First-principles data

Al2 Ga1 N3 [I4/mmm], biaxially strained by -1.6% in the (001) plane by DFT-r2SCAN → lattice parameter along the a axis 2.854 Å, lattice parameter c 12.50 Å, density ρ 5.405 g cm⁻³, nearest-neighbor distance averaged over all atoms 2.018 Å, shortest center-to-vertex distance in the Al coordination polyhedron 2.018 Å, d_max from Al to its first coordination shell 2.101 Å
K1 Rb1 S1 [P4/nmm] by DFT-HSE06 → calculated lowest direct bandgap 3.109 eV
Co1 Gd1 Si1 [P4/nmm] by SOGGA → N(E) within ~0.2 eV of E_F 0.743 states/eV per atom, spin polarization ratio near the Fermi energy 35.48 %, highest spin moment of any atom 6.875 μ_B
Cu2 In1 Sr2 [Immm] by DFT-PBEsol → density ρ 5.643 g cm⁻³, nearest-neighbor distance averaged over all atoms 2.841 Å, lattice parameter along the a axis 4.398 Å, lattice parameter b 5.932 Å, lattice parameter c 9.409 Å, ⟨d⟩ from the Sr site to its 15 NNs 3.495 Å
Rb2Mg2H4ClF [I4/mmm] by DFT (LDA) (remark: doubtful: it includes the strain energy of another functional's geometry) → mixing energy relative to RbMgH2F and RbMgH2Cl in the P4/mmm structure 21.34 meV atom⁻¹
CdHgS2 [P-4m2], at 8 GPa by AM05 → volume per atom 23.0 Å^3/atom
Ag2 Ca1 In1 [Fm-3m], at p = 4.5 GPa by DFT-PBEsol (remark: without LO-TO splitting) → highest Γ-point phonon frequency 223 cm^-1
Hg2 S1 Se3 Zn2 [R3m] by HISS+SOC → calculated energy band gap 0.85 eV
MgLu2SnO6 [R-3] by DFT (LDA) → enthalpy of formation -3.06 eV atom⁻¹
Mo1 Ni1 Si2 [P4/nmm] by OFR2 → calculated energy band gap 0.00 eV
Al3 As2 Sb1 [I-4m2], biaxially strained by +2.25% in the (110) plane by DFT (LDA) → calculated lowest direct bandgap 0.906 eV
fluorite-type SrCl2 [Fm-3m] by PBEsol+D3(BJ) (remark: without LO-TO splitting) → highest Γ-point phonon frequency 191 cm^-1
Ga1 H4 In1 Na2 [Amm2], uniaxially strained by +2.4% along [001] by GW (G0W0 from r2SCAN) → calculated lowest direct bandgap 1.937 eV
Br2 F1 Nb1 O1 [C2] by optB88-vdW → volume per atom 21.9 Å^3/atom
Hf1 La2 O7 Zr1 [Cm], at p = 10 GPa by DFT-r2SCAN → frequency of the lowest Γ-point optical mode (negative values denote imaginary frequencies) 103.3 cm^-1, mean clamped-ion dielectric constant 4.836, polarization-averaged long-wavelength refractive index 2.199
MgCd2Zn2O5 [Imm2] by DFT-PBEsol → average electron effective mass 0.11 mₑ
CuAs3O8 [C2/m] by DFT-HSE06 (remark: doubtful: it relaxed to a cell whose proportions differ from the given one's by over 8%) → calculated lowest direct bandgap 1.658 eV, hole effective mass (harmonic mean over directions) 7.872 mₑ
As6 B1 Ga3 In2 [Pmm2] by PBE0+SOC → calculated energy band gap 1.30 eV
Al1 Pt2 [Cmc21] by r2SCAN+rVV10 → enthalpy of formation -0.70 eV atom⁻¹; vs lab value: Al1 Pt2 (Pmma): formation enthalpy = -264 kJ/mol, or -0.9121 eV/atom (quoted from the de Boer 1988 and Pretorius 1991 compilations)
Ge1 Si2 Sn1 [Fmm2], uniaxially strained by +1% along [001] by GFN1-xTB (tight binding) → strain energy E_s 0.411 meV atom⁻¹, uniaxial stress (tension positive) 0.522 GPa
Ir1 Ni1 [Pmmn], with the lattice vectors of IrRh by DFT-r2SCAN → nearest-neighbor distance averaged over all atoms 2.690 Å, ⟨d⟩ from the Ni site to its 12 NNs 2.703 Å
Co1 O6 Sn2 Zn1 [R3] by DFT (LDA) → N(E) within ~0.2 eV of E_F 0.723 states/eV per atom, spin polarization ratio near the Fermi energy -99.51 %, highest spin moment of any atom 2.542 μ_B
As1 Br6 Li2 Na1 [R-3] by DFT-PBEsol → frequency of the lowest Γ-point optical mode (negative values denote imaginary frequencies) 63.76 cm^-1, mean clamped-ion dielectric constant 4.097, polarization-averaged long-wavelength refractive index 2.024, optical birefringence (extraordinary minus ordinary) -0.250
Cd3 S4 Zn1 [P63mc] by Stillinger-Weber (force field) → volume per atom 23.5 Å^3/atom
Cr2 I6 Pb1 [C2/m] by DFT-HSE06 → calculated energy band gap 1.52 eV
Ta3Cu2 [I4/mmm] by DFT-PBEsol → frequency of the lowest Γ-point optical mode (negative values denote imaginary frequencies) 98.48 cm^-1, e-ph resistivity at 300 K (I ∥ ab) 17.05 micro-ohm cm, phonon contribution to the c-axis resistivity at 300 K 40.50 micro-ohm cm, total EPC strength λ 0.447, mean free path l_e of conduction electrons at 300 K 5.752 nm
C2 In1 P1 Ta4 [P-6m2] by MACE-MPA-0 (machine-learned potential) → Voigt–Reuss–Hill shear modulus 109.3 GPa, isotropic Young's modulus in the Voigt–Reuss–Hill (VRH) scheme 280.8 GPa, stiffness matrix element C11 381.1 GPa, stiffness matrix element C12 129.3 GPa, stiffness matrix element C13 156.0 GPa, stiffness matrix element C33 317.3 GPa
Sc2RuNi [P4/mmm], at 10 GPa by r2SCAN+rVV10 → volume per atom 14.8 Å^3/atom
Al1 Ga1 N3 Sc1 [P3m1], biaxially strained by -0.75% in the (0001) plane by PET-MAD-S 1.6 (machine-learned potential) → strain energy E_s 2.057 meV atom⁻¹, average of the two in-plane principal stresses (tension taken as positive) -4.622 GPa
GaAlS3 [Cc], +1% uniaxial strain along [001] by DFT-HSE06 → calculated energy band gap 3.33 eV
rock-salt hafnium carbide, uniaxially strained by +1% along [110] by PET-OMat-S (machine-learned potential) → strain energy E_s 1.468 meV atom⁻¹, uniaxial stress (tension positive) 3.791 GPa
Cr2 Mg1 O5 [Cmcm] by HISS → highest spin moment of any atom 1.860 μ_B